First-principles data

Q: What does HSE03 give for Au2Ag2Sn3 (Amm2) (on the lattice of Ni2Ag2Sn3)?
A: The DOS within ~0.2 eV of EF is 0.284 states/eV per atom.

Q: What does PBEsol give for Cd5BeS3Te3 (Cm) (-3.6% biaxial strain in the (001) plane)?
A: The hole effective mass mh* harmonically averaged over directions is 0.259 m_0, the E(ε) − E(0) is 16.27 meV/atom and the mean in-plane stress σ∥ (positive = tensile) is -2.719 GPa.

Measurements on Nb2O5 (C2/m) find a volume of 14.64 Å³/atom (diffraction).
Task: estimate the PET-OMat-S+D3(BJ) (machine-learned potential) result for R-Nb2O5 (C2/m).
Answer: average volume per atom 14.5 Å^3/atom

Q: What does r2SCAN give for RhCo5Ni4 (P3m1) (-2.25% biaxial strain in the (0001) plane)?
A: The DOS within ~0.2 eV of EF is 0.784 states/eV per atom, the spin polarization near EF is -62.59 % and the largest single-site spin moment (m_max) is 1.947 Bohr magnetons.

Task: estimate the HSE06 result for Co3Ru2Cu2 (C2/m) (remark: doubtful: it includes the strain energy of another functional's geometry).
Answer: ΔHf 0.17 eV atom⁻¹

Task: estimate the SevenNet-l3i5+D3(BJ) (machine-learned potential) result for InScO3 (R3m).
Answer: lowest Γ-point phonon frequency excluding acoustic modes (imaginary reported as negative) 106.7 cm⁻¹

Q: What does MS2 give for CoAl5 (P4/mmm)?
A: The DOS within ~0.2 eV of EF is 0.370 states/eV per atom.

Q: What does r2SCAN give for Co5Ni3 (Cmmm)?
A: The a-axis length is 6.926 Å, the lattice parameter b is 7.093 Å, the c lattice constant is 3.462 Å, the ρ is 9.192 g cm⁻³, the average nearest-neighbor distance ⟨dNN⟩ is 2.443 Å and the shortest Ni–neighbor distance in the first coordination shell is 2.428 Å.

Task: estimate the rev-vdW-DF2 result for ZrNbSn2Se8 (Pm).
Answer: DOS within ~0.4 eV of EF 0.324 states/eV per atom

Q: What does OFR2 give for YCrB4 (Cmmm)?
A: The DOS within ~0.4 eV of EF is 0.212 states/eV per atom.

Q: What does r2SCAN give for Nb6CuAsP (P-6) (+2.4% biaxial strain in the (0001) plane, other dimensions held)?
A: The DOS within ~0.2 eV of EF is 0.854 states/eV per atom, the E(ε) − E(0) is 21.70 meV/atom and the mean in-plane stress σ∥ (positive = tensile) is 8.352 GPa.

Q: What does HSE06 give for CuCdAlSe3 (Cm)?
A: The computed smallest direct gap is 1.388 eV.

Task: estimate the r2SCAN result for Zn3MnO4 (Pmmm).
Answer: G_VRH 68.40 GPa, Hill-averaged Young's modulus 182.7 GPa, max. Γ phonon freq. (computed cell) 510.5 cm⁻¹, largest single-site spin moment (m_max) 4.332 Bohr magnetons, ν_VRH 0.335 and polycrystalline P-wave velocity 6.499 km/s

Task: estimate the HSE06 result for Sn3C2 (I-4m2) (remark: doubtful: it includes the strain energy of another functional's geometry).
Answer: ΔHf 1.07 eV atom⁻¹

Q: What does CHGNet 0.3.0 (machine-learned potential) give for B2Al5P7 (R3m) (at 4 GPa)?
A: The average volume per atom is 17.1 Å^3/atom.

Q: What does PBEsol+DMFT give for Re4Fe2PtCo3 (P4mm)?
A: The computed electronic band gap is 0.00 eV.